{"compound": "ZrHfCN", "space_group": "P4/mmm", "method": "PET-OMat-S (machine-learned potential)", "volume per atom [Å³/atom]": 12}
{"compound": "wurtzite AlN", "system": "-1.2% (0001) biaxial strain", "experimental value": "unstrained AlN (P63mc): volume = 10.43 Å³/atom (diffraction)", "method": "PET-OMAD-S (machine-learned potential)", "volume per atom [Å³/atom]": 10}
{"compound": "Al2PSb", "space_group": "P3m1", "system": "at 2 GPa", "method": "PBEsol", "volume per atom [Å³/atom]": 24}
{"compound": "PbNi3", "space_group": "Pm-3m", "method": "PET-OMAD-S (machine-learned potential)", "volume per atom [Å³/atom]": 13}
{"compound": "tetragonal TiPbO3", "system": "-3% (001) biaxial strain", "experimental value": "unstrained TiPbO3 (P4mm): volume = 12.68 Å³/atom (298 K, diffraction)", "method": "PBEsol", "volume per atom [Å³/atom]": 13}
{"compound": "hcp Zr", "system": "under uniaxial strain of +1.2% in the [11-20] direction", "experimental value": "unstrained Zr (P63/mmc): volume = 23.28 Å³/atom (diffraction)", "method": "PBEsol", "volume per atom [Å³/atom]": 23}
{"compound": "Rh3Ti", "space_group": "Pm-3m", "experimental value": "volume = 13.96 Å³/atom (diffraction)", "method": "PW91", "volume per atom [Å³/atom]": 14}
{"compound": "Zn3Ti", "space_group": "Fm-3m", "experimental value": "Zn3Ti (Pm-3m): volume = 15.20 Å³/atom (diffraction)", "method": "PET-OMat-S (machine-learned potential)", "volume per atom [Å³/atom]": 15}